DFT results

DFT (PBEsol) run on CuTa₂Te₄ [P2₁/m] finished: volume = 23.4 Å³ per atom
DFT (r2SCAN) run on La2Zr2O7 [Fd-3m] finished: volume = 14.4 Å³ per atom; vs experiment: volume = 14.35 Å³/atom (diffraction)